Calculated properties

K2AcLaS4 in #10 by r²SCAN+D3(BJ) -> cell volume per atom 29.6 Å3/atom
Hf2ZrTi3N6 in #12, under 12 GPa pressure by HSE06 -> cell volume per atom 10.1 Å3/atom
SrSnF6 in #149 by r²SCAN+D3(BJ)-ATM -> electron band mass 0.69 mₑ
GaAsSiSe in #156 by rev-vdW-DF2 -> hole effective mass (harmonic mean over directions) 0.208 mₑ, G_VRH 20.13 GPa, isotropic Young's modulus in the Voigt–Reuss–Hill (VRH) scheme 49.85 GPa, elastic constant C11 112.5 GPa, elastic constant C12 24.88 GPa
MgCdSSe in #25, under 1.5 GPa pressure by PET-OMAD-S (machine-learned potential) -> orientation-averaged phonon thermal conductivity at 300 K 5.836 W/m-K, directionally averaged lattice thermal conductivity at 300 K without isotope scattering 5.977 W/m-K
Rh2CuGa in Fm-3m, on the lattice of Rh2CuSn by HSE06 -> calculated energy band gap 0.00 eV
Fe4Ag5 in #139 by PBEsol (remark: without LO-TO splitting) -> maximum zone-center phonon frequency (no LO-TO splitting) 270 1/cm
NaIrTe2 in #164 by LDA (VWN) -> electron band mass 0.21 mₑ
K2PdCl4 in P4/mmm by MS-B86bl -> cell volume per atom 33.1 Å3/atom; vs measured: volume 28.77 Å³/atom (diffraction)
SrBe2P2 in #139 by PBEsol -> elastic constant C33 128.9 GPa, elastic constant C44 29.51 GPa, Poisson's ratio (Hill) 0.263, isotropic aggregate VP 6.215 km/s, polycrystalline shear wave velocity 3.523 km/s, Debye temperature (elastic) 459.3 K
RbKO in R-3m by LDA (remark: doubtful: it includes the strain energy of another functional's geometry) -> E_form -1.22 eV atom⁻¹
Mo4GeSn3 in #187 by HSE06 -> calculated energy band gap 0.00 eV
Ga3InP3Sb in #38 by r²SCAN -> ρ 4.739 g/cm3, mean nearest-neighbour (NN) spacing 2.412 Å, unit-cell parameter a 4.044 Å, b-axis length 8.117 Å, c 11.50 Å, ⟨d⟩ from the In site to its 4 NNs 2.570 Å
Cu2SbAsS8 in C2 by PBEsol+DMFT -> maximum dynamically screened moment of a d shell in the paramagnetic state 0.000 μ_B, max. instantaneous d moment 0.591 μ_B
Sr2Ir in Fm-3m by r²SCAN -> unit-cell parameter a 7.213 Å, ρ 6.504 g/cm3, mean nearest-neighbour (NN) spacing 3.123 Å, mean interatomic distance between iridium and its 8 nearest neighbouring atoms 3.123 Å
CaCuP in #194 by rMS-RPBEl -> cell volume per atom 19.0 Å3/atom